Calculated properties

GGA-PBEsol predicts that tetragonal HfZr3Si4S4 (I4mm) has a shear modulus (Hill average) of 92.54 GPa, a Young's modulus (Hill average) of 227.7 GPa, a highest zone-centre vibration of the computed cell of 421.2 cm⁻¹, an energy of mixing from ZrSiS and HfSiS in the P4/nmm structure of 0.217 meV/atom, a Poisson's ratio (Hill average) of 0.230 and a longitudinal speed of sound in a polycrystal of 6.740 km/s.
MACE-MPA-0 (machine-learned potential) predicts that rhombohedral CuAgTi3TeP6O24 (R3) has a shear modulus (Hill average) of 32.17 GPa, a Young's modulus (Hill average) of 85.67 GPa, an elastic constant C11 of 135.7 GPa, an elastic constant C12 of 51.27 GPa, an elastic constant C13 of 63.48 GPa and an elastic constant C33 of 135.5 GPa.
CHGNet 0.3.0 (machine-learned potential) gives trigonal Cs3ScV2O8 (P-3m1) a shear modulus (Hill average) of 16.22 GPa, a Young's modulus (Hill average) of 42.75 GPa, an elastic constant C11 of 92.49 GPa, an elastic constant C12 of 40.48 GPa, an elastic constant C13 of 22.61 GPa and an elastic constant C33 of 38.49 GPa.
r²SCAN predicts that tetragonal LaGe2NbO8 (I-4m2) has a shear modulus (Hill average) of 63.08 GPa, a Young's modulus (Hill average) of 169.2 GPa, an elastic constant C11 of 310.4 GPa, an elastic constant C12 of 60.74 GPa, an elastic constant C13 of 120.8 GPa and an elastic constant C33 of 407.8 GPa.
MACE-MPA-0 (machine-learned potential) gives trigonal PbSbAsO6 (P312) a shear modulus (Hill average) of 47.20 GPa, a Young's modulus (Hill average) of 122.2 GPa, a highest zone-centre vibration of the computed cell of 656.2 cm⁻¹, an energy of mixing from PbSb2O6 and PbAs2O6 in the P-31m structure of 13.12 meV/atom, a Poisson's ratio (Hill average) of 0.294 and a longitudinal speed of sound in a polycrystal of 5.007 km/s.
MACE-MPA-0 (machine-learned potential) gives monoclinic SnSiO4 (P21) a shear modulus (Hill average) of 29.39 GPa, a Young's modulus (Hill average) of 67.26 GPa, a highest zone-centre vibration of the computed cell of 1037 cm⁻¹, a Poisson's ratio (Hill average) of 0.144, a longitudinal speed of sound in a polycrystal of 4.366 km/s and a transverse speed of sound in a polycrystal of 2.815 km/s.
MACE-MPA-0 (machine-learned potential) gives orthorhombic Nb2CrMnP2 (Pmn21) a shear modulus (Hill average) of 98.45 GPa, a Young's modulus (Hill average) of 258.0 GPa, a Poisson's ratio (Hill average) of 0.310, a longitudinal speed of sound in a polycrystal of 6.957 km/s, a transverse speed of sound in a polycrystal of 3.648 km/s and an elastic Debye temperature of 513.1 K.
Experimentally, InP (F-43m) has a shear modulus of 34.3 GPa (isotropic average of measured elastic constants), a Young's modulus of 95 GPa (polycrystal), a C11 of 102.2 GPa (single crystal, 298 K), a C12 of 56.1 GPa (zincblende, 300 K), a C44 of 46 GPa (cubic ZnS structure) and a Poisson's ratio of 0.36. DFT-LDA predicts that zinc-blende InP (F-43m) has a shear modulus (Hill average) of 33.72 GPa, a Young's modulus (Hill average) of 87.36 GPa, an elastic constant C11 of 99.97 GPa, an elastic constant C12 of 56.61 GPa, an elastic constant C44 of 45.35 GPa and a Poisson's ratio (Hill average) of 0.295.
DFT-LDA gives GeBi2Te4 (R3m) a shear modulus (Hill average) of 26.83 GPa, a Young's modulus (Hill average) of 66.30 GPa, an elastic constant C11 of 84.66 GPa, an elastic constant C12 of 21.71 GPa, an elastic constant C13 of 28.50 GPa and an elastic constant C33 of 54.75 GPa.
PET-OMat-S (machine-learned potential) gives monoclinic Pb6S3SeTe2 (P2/m) a shear modulus (Hill average) of 23.23 GPa, a Young's modulus (Hill average) of 59.67 GPa, a Poisson's ratio (Hill average) of 0.284, a longitudinal speed of sound in a polycrystal of 3.178 km/s, a transverse speed of sound in a polycrystal of 1.745 km/s and an elastic Debye temperature of 185.7 K.
GFN1-xTB (tight binding) gives trigonal In2GaAl3P6 (P31m) a shear modulus (Hill average) of 32.54 GPa, a Young's modulus (Hill average) of 84.53 GPa, a highest zone-centre vibration of the computed cell of 366.2 cm⁻¹, an energy of mixing from GaAlP2 and InAlP2 in the P3m1 structure of -38.68 meV/atom, a Poisson's ratio (Hill average) of 0.299 and a Vickers hardness (empirical estimate) of 4.914 GPa.
r2SCAN+D3(BJ) predicts that rhombohedral Sc3In2GaN6 (R3) has a shear modulus (Hill average) of 53.08 GPa, a Young's modulus (Hill average) of 142.2 GPa, a highest zone-centre vibration of the computed cell of 633.9 cm⁻¹, an energy of mixing from ScInN2 and ScGaN2 in the P3m1 structure of -9.621 meV/atom, a Poisson's ratio (Hill average) of 0.339 and a longitudinal speed of sound in a polycrystal of 6.524 km/s.
EAM (force field) gives tetragonal PtAu (P4/mmm) a shear modulus (Hill average) of 40.97 GPa, a Young's modulus (Hill average) of 115.0 GPa, an energy of mixing from Au and Pt in the Fm-3m structure of 47.12 meV/atom, a Poisson's ratio (Hill average) of 0.403, a longitudinal speed of sound in a polycrystal of 3.634 km/s and a transverse speed of sound in a polycrystal of 1.465 km/s.
PET-OMat-S (machine-learned potential) predicts that orthorhombic Co3NiCu (Imm2) has a shear modulus (Hill average) of 84.42 GPa and a Young's modulus (Hill average) of 219.3 GPa.
SevenNet-0 (machine-learned potential) predicts that trigonal Ti2Si3C5 (P3m1) has a shear modulus (Hill average) of 51.94 GPa, a Young's modulus (Hill average) of 144.0 GPa, an elastic constant C11 of 317.8 GPa, an elastic constant C12 of 155.0 GPa, an elastic constant C13 of 143.9 GPa and an elastic constant C33 of 377.9 GPa.
GFN1-xTB (tight binding) predicts that orthorhombic In3AsP2 (Cmc21) has a shear modulus (Hill average) of 21.09 GPa, a Young's modulus (Hill average) of 56.91 GPa, a highest zone-centre vibration of the computed cell of 340.6 cm⁻¹, a Poisson's ratio (Hill average) of 0.349, a Vickers hardness (empirical estimate) of 3.185 GPa and a longitudinal speed of sound in a polycrystal of 4.297 km/s.
PET-MAD-S 1.6 (machine-learned potential) gives tetragonal Al8AsP3Sb4 (I-4m2) a shear modulus (Hill average) of 34.73 GPa, a Young's modulus (Hill average) of 87.69 GPa, a highest zone-centre vibration of the computed cell of 375.4 cm⁻¹, an energy of mixing from Al2AsSb and Al2PSb in the P-4m2 structure of 1.085 meV/atom, a Poisson's ratio (Hill average) of 0.263 and a Vickers hardness (empirical estimate) of 5.244 GPa.
GGA-PBE predicts that triclinic Ge4SnSiN8 (P1) has a shear modulus (Hill average) of 89.52 GPa, a Young's modulus (Hill average) of 229.5 GPa, a highest zone-centre vibration of the computed cell of 863.5 cm⁻¹ and an energy of mixing from Ge2SiN4 and Ge2SnN4 in the Cc structure of 5.033 meV/atom.
PET-OMAD-S+D3(BJ) (machine-learned potential) gives orthorhombic Ga2Al3P2As3 (Imm2) a shear modulus (Hill average) of 38.64 GPa, a Young's modulus (Hill average) of 99.26 GPa, a Poisson's ratio (Hill average) of 0.285, a Vickers hardness (empirical estimate) of 5.834 GPa, a longitudinal speed of sound in a polycrystal of 5.680 km/s and a transverse speed of sound in a polycrystal of 3.117 km/s.
GGA-PBE gives orthorhombic NaLi5CdCl8 (Immm) a shear modulus (Hill average) of 14.21 GPa, a Young's modulus (Hill average) of 36.12 GPa, a highest zone-centre vibration of the computed cell of 346.2 cm⁻¹, an energy of mixing from Na6CdCl8 and Li6CdCl8 in the Fm-3m structure of 8.366 meV/atom, a Poisson's ratio (Hill average) of 0.271 and a longitudinal speed of sound in a polycrystal of 4.234 km/s.
SevenNet-l3i5 (machine-learned potential) gives orthorhombic BaSrF2Cl2 (Imma) a shear modulus (Hill average) of 16.89 GPa, a Young's modulus (Hill average) of 44.47 GPa, a highest zone-centre vibration of the computed cell of 298.2 cm⁻¹, an energy of mixing from SrFCl and BaFCl in the P4/nmm structure of 10.96 meV/atom, a Poisson's ratio (Hill average) of 0.316 and a longitudinal speed of sound in a polycrystal of 3.910 km/s.
MEAM (force field) gives orthorhombic Co3Pd (Imm2) a shear modulus (Hill average) of 117.0 GPa, a Young's modulus (Hill average) of 307.3 GPa, a Poisson's ratio (Hill average) of 0.314, a longitudinal speed of sound in a polycrystal of 6.734 km/s, a transverse speed of sound in a polycrystal of 3.510 km/s and an elastic Debye temperature of 505.4 K.
MACE-MPA-0 (machine-learned potential) predicts that monoclinic MnCdV2O7 (C2) has a shear modulus (Hill average) of 27.60 GPa, a Young's modulus (Hill average) of 75.15 GPa, a highest zone-centre vibration of the computed cell of 877.6 cm⁻¹, an energy of mixing from Mn2V2O7 and Cd2V2O7 in the C2/m structure of -0.122 meV/atom, a Poisson's ratio (Hill average) of 0.361 and a longitudinal speed of sound in a polycrystal of 5.605 km/s.
PET-OMat-S (machine-learned potential) gives trigonal GaAl2AsSb2 (P3m1) a shear modulus (Hill average) of 31.33 GPa, a Young's modulus (Hill average) of 78.18 GPa, an elastic constant C11 of 97.81 GPa, an elastic constant C12 of 30.93 GPa, an elastic constant C13 of 24.94 GPa and an elastic constant C33 of 107.8 GPa.